Computed values

With WC, we obtain for AlAsInP [R3m] (biaxially strained by -2% in the (0001) plane) a theoretical band gap of 0.64 eV. With PBE+D3, we obtain for CO₆Si₂ [C2] a hole mass (harmonic mean over directions) of 2.778 m_e. With WC, we obtain for tetragonal STO a volume of 11.8 Å³/atom. In experiments on SrTiO3 (I4/mcm), the volume is 11.84 Å³/atom (diffraction). Calculations on Ag₂In intermetallic [Cm] (biaxially strained by -2.4% in the (001) plane) with MACE-MPA-0 (machine-learned potential) yield a volume of 19.4 Å³/atom. Calculations on copper with AM05 yield a volume of 11.3 Å³/atom. Experimentally, it has a volume of 11.81 Å³/atom (diffraction). Calculations on tin tantalum germanide (Sn₄TaGe₃) [P3m1] with DFT-LDA yield a volume of 28.6 Å³/atom. With MACE-MPA-0 (machine-learned potential), we obtain for tantalum niobium phosphide (Ta₃Nb₂P₅) [Cm] a formation energy of -0.92 eV/atom. With DFT (PBE), we obtain for Fe₂PtPd intermetallic [P4/mmm] a volume of 13.9 Å³/atom.